DFT results

hybrid DFT (HSE06) gives Pb₄Cd₂Se₃Te₃ (No. 8) (at 1.5 GPa) a lattice parameter along the a axis of 14.33 Å, a unit-cell parameter b of 4.351 Å, a lattice parameter c of 12.25 Å, a D_calc of 8.034 g/cm3, an average nearest-neighbour interatomic distance of 2.972 Å and a minimum first-shell distance around Cd of 2.824 Å.
r²SCAN+rVV10 gives TiSnS₂Se₂ (No. 12) a cell volume per atom of 22.8 Å³ per atom.
r²SCAN+D3(BJ) gives Pd₃V₂S₈ (No. 164) a lattice parameter along the a axis of 7.223 Å, a lattice parameter c of 6.362 Å, a D_calc of 3.914 g/cm3 and an average nearest-neighbour interatomic distance of 2.180 Å.
DFT-PBEsol predicts that Zr₆AlSnC₂ (No. 225) (on the lattice of Ti6AlSnC2) has a density of electronic states g(E) within roughly 0.2 eV on either side of the Fermi level of 0.360 states/eV per atom.
LAK gives Ga4P3N (Pm-3m) a calculated electronic band gap of 0.00 eV.
DFT-PBEsol predicts that SrSbS4 (P-1) (+3% biaxial strain in the (001) plane) has a calculated E_g (direct) of 0.855 eV.
GW (G₀W₀@PBEsol) gives XeF4 (I4/m) (at 2 GPa) a calculated electronic band gap of 6.92 eV.
sX-LDA predicts that Sn₂Te₃ (No. 1) (+1% biaxial strain in the (001) plane) has a calculated E_g (direct) of 0.806 eV.
hybrid DFT (HSE06) predicts that chromium diarsenide (No. 34) (at 10 GPa) has a total magnetic moment per atom of 0.00 μB per atom.
DFT-PBEsol gives Sr₄Zr₃O₁₀ (No. 139) (+1% uniaxial strain along [100]) a cell volume per atom of 14.7 Å³ per atom.
DFT (r2SCAN) gives lanthanum zirconate (No. 12) (-1.5% biaxial strain in the (001) plane) a harmonic average of the effective mass of holes over crystal directions of 1.638 m₀, an energy relative to the unstrained structure of 4.236 meV atom⁻¹ and an average of the two in-plane principal stresses (tension taken as positive) of -2.387 GPa.
DFT (r2SCAN) predicts that CaLaMn₄Ge₄ (No. 123) (remark: doubtful; without LO-TO splitting) has a highest-frequency Γ mode without LO–TO splitting of 231 1/cm.
DFT-PBEsol predicts that beta1-K₂ThF₆ has an elastic stiffness coefficient c33 of 130.7 GPa, an elastic stiffness coefficient c44 of 15.05 GPa, an isotropic Poisson ratio (VRH) of 0.311, a polycrystalline longitudinal sound velocity of 3.842 km/s, a speed of sound (shear waves, polycrystal) of 2.010 km/s and a Debye temperature from elastic constants of 267.3 K.
DFT (r2SCAN) predicts that Ta₂As₂P (No. 8) has a density of electronic states g(E) within roughly 0.2 eV on either side of the Fermi level of 0.551 states/eV per atom.
TM predicts that TiNb₆C₂N₅ (No. 44) has a density of electronic states g(E) within roughly 0.4 eV on either side of the Fermi level of 0.438 states/eV per atom.
DFT (r2SCAN) predicts that bismuth monotelluride (No. 225) (remark: doubtful) has an average Fermi velocity of 12.18 10⁵ m/s.
optB88-vdW predicts that TaCu (Pm-3m) (remark: doubtful) has an average Fermi velocity of 3.608 10⁵ m/s.
vdW-DF-cx gives LaNi4Si (Cmmm) a heat of formation of -0.52 eV per atom.
SevenNet-l3i5 (machine-learned potential) gives 4H-zinc sulphide a cell volume per atom of 20.3 Å³ per atom. As measured, ZnS (P63mc) has a volume of 19.81 Å³/atom (4-layer polytype, diffraction).
DFT (r2SCAN) gives Sr2TeSeV4O16 (C2/m) (at 4.5 GPa) a d_max from O to its first coordination shell of 1.750 Å and a change in cell volume of -9.307 %.
DFT (r2SCAN) predicts that GeSiC (I-4m2) (+1.5% biaxial strain in the (001) plane) has a lattice strain Δd/d_0 of the (001) planes of -1.018 %.
r²SCAN+D3(BJ)-ATM predicts that C₃H₅N₉ (No. 2) (-1.5% biaxial strain in the (001) plane) has a harmonic average of the effective mass of holes over crystal directions of 5.366 m₀, an energy relative to the unstrained structure of 0.683 meV atom⁻¹ and an average of the two in-plane principal stresses (tension taken as positive) of -0.761 GPa.
hybrid DFT (HSE06) predicts that Al₄Bi₃Sb (No. 107) (remark: doubtful: it relaxed to a cell whose proportions differ from the given one's by over 8%) has a heat of formation of 0.00 eV per atom.
DFT-PBEsol gives Ge₃Si₃N₈ (No. 146) (remark: doubtful) a harmonic average of the effective mass of holes over crystal directions of 1.435 m₀.